First-principles data

1. cubic La₂O₃ (space group Ia3̄, no. 206): HSE volume 18.3 Å³/atom [expt.: volume 18.62 Å³/atom (diffraction)]
2. Nb14Pd7Mo8Se8S32 (space group R3m): r²SCAN volume 18.7 Å³/atom